Calculated properties

Formula & Space group & System & experiment & Theory & Remark & Result \\
\hline
YRuZn$_{2}$ & I4/mmm & Al$_{Zn}$ center, 1 in every 16 substituted & - & r2SCAN & - & D(E) averaged from about 0.4 eV below to about 0.4 eV above E$_{F}$ 0.371 states/eV per atom \\
CoPdCuSn & P3m1 & Ni$_{Co}$ center, 1 in every 9 substituted & - & HSE06 & - & substitution energy -1.5 eV \\
V$_{5}$Mo$_{3}$ & P4/mmm & (110) slab, slab thickness = 8.5 Å & - & PBEsol & - & specific surface energy 2.8 J/m2 \\
MoPd$_{3}$Rh$_{5}$ & Imm2 & - & - & MACE-MPA-0 (machine-learned potential) & - & speed of sound (shear waves, polycrystal) 2.954 km/s; elastic-constant Debye temperature T$_{D}$ 401.2 K \\
Al$_{4}$Se$_{3}$SCl$_{4}$ & P3m1 & - & - & HSE06+D3 & - & elastic stiffness coefficient c$_{44}$ 2.52 GPa; enthalpy of mixing ΔH$_{mix}$ from the P3m1 end members AlSCl and AlSeCl 1.951 meV atom⁻¹; Voigt-Reuss-Hill Poisson ratio ν$_{VRH}$ 0.272 \\
K$_{2}$CdGeSe$_{4}$ & - & thin film exposing the (100) face, around 8 Å in thickness, indices relative to the ordered structure's axes, outermost Se exchanged for Te & - & PBEsol & - & mean NN distance 2.691 angstrom; z$_{max}$ − z$_{min}$ of the atomic positions 6.819 angstrom; substituent–host NN distance in the slab 2.497 angstrom \\
La$_{4}$RuIr & Cmmm & (100) slab, slab thickness = 18.8 Å & - & HISS+SOC & - & E$_{vac}$ − E$_{F}$ 2.6 eV \\
perovskite LaTiO$_{3}$ & Pnma & - & volume 12.52 Å³/atom (diffraction) & PBEsol & - & average volume per atom 12 Å³ per atom \\
ScPd & Cmcm & (001) slab, slab thickness = 8.9 Å & - & r2SCAN+D3(BJ)-ATM & - & D(E) averaged from about 0.2 eV below to about 0.2 eV above E$_{F}$ 0.874 states/eV per atom \\
V3Mo3Al & P-1 & (010) surface, 11.3 Å film & - & HSE12 & - & calculated bandgap energy 0.0 eV \\
BaCu$_{4}$P$_{2}$ & P2/m & - & - & TASK & - & calculated bandgap energy 0.0 eV \\
Hf$_{2}$Fe$_{3}$Sn & P6$_{3}$/mmc & - & - & PBEsol+DMFT & - & largest persistent d-electron local moment in the paramagnet 1.218 Bohr magnetons; largest equal-time local magnetic moment of any d shell 2.099 Bohr magnetons \\
LaNiCuAl$_{2}$ & P4/nmm & (100) slab, slab thickness = 4.2 Å & - & optB86b-vdW & doubtful: it includes the strain energy of another functional's geometry & specific surface energy 1.4 J/m2 \\
ordered Ga$_{0.75}$Al$_{0.25}$Sb & P$\bar{4}$m2 & Cd$_{Ga}$ center (site 1 of 2), 1 in every 12 substituted & - & PBEsol & - & substitution energy 0.6 eV \\
Y$_{2}$NbFeSi$_{2}$ & P$\bar{4}$m2 & Ru$_{Fe}$ center, 1 in every 4 substituted & - & PBEsol+DMFT & - & largest persistent d-electron local moment in the paramagnet 1.496 Bohr magnetons; largest equal-time local magnetic moment of any d shell 2.228 Bohr magnetons \\
ScSe & P$\bar{6}$m2 & (11$\bar{2}$0) slab, slab thickness = 5.4 Å & - & r2SCAN+rVV10 & - & D(E) averaged from about 0.2 eV below to about 0.2 eV above E$_{F}$ 0.734 states/eV per atom \\
Tl3TaS3Se & R3m & - & - & HSE06 & - & cell parameter a 10.95 angstrom; unit cell dimension c 7.045 angstrom \\
YScAg$_{4}$ & Cmmm & (100) slab, slab thickness = 7.6 Å & - & r2SCAN+rVV10 & - & D(E) averaged from about 0.2 eV below to about 0.2 eV above E$_{F}$ 0.714 states/eV per atom \\
Ag$_{3}$MnP$_{2}$O$_{8}$ & P$\bar{1}$ & - & - & HSE06 & - & cell parameter a 4.795 angstrom; unit cell dimension b 5.241 angstrom; unit cell dimension c 7.647 angstrom \\
sellaite (MgF$_{2}$) & - & (100) slab, slab thickness = 13.9 Å & - & r2SCAN+D4 & - & electron affinity (EA) 2.4 eV \\
Al$_{6}$PAs$_{4}$Sb & Pm & Ge$_{Sb}$ center, 1 in every 4 substituted & - & MACE-MPA-0 (machine-learned potential) & - & substitution energy 0.6 eV \\
TiMo$_{3}$N$_{4}$ & P6$_{3}$/mmc & S$_{N}$ center (next to 6 Mo), 1 in every 16 substituted & - & r2SCAN+D3(BJ)-ATM & - & substitution energy 1.6 eV \\
ordered Mg$_{2}$RhSn$_{0.5}$Ge$_{0.5}$ & P$\bar{6}$m2 & - & - & PBEsol & without LO-TO splitting & top zone-centre optical mode 296 cm-1 \\
Ti$_{2}$WNi & P4/mmm & neutral Ni$_{Ti}$ center, 32 atoms/cell & - & HSE06 & - & D(E) averaged from about 0.4 eV below to about 0.4 eV above E$_{F}$ 0.671 states/eV per atom \\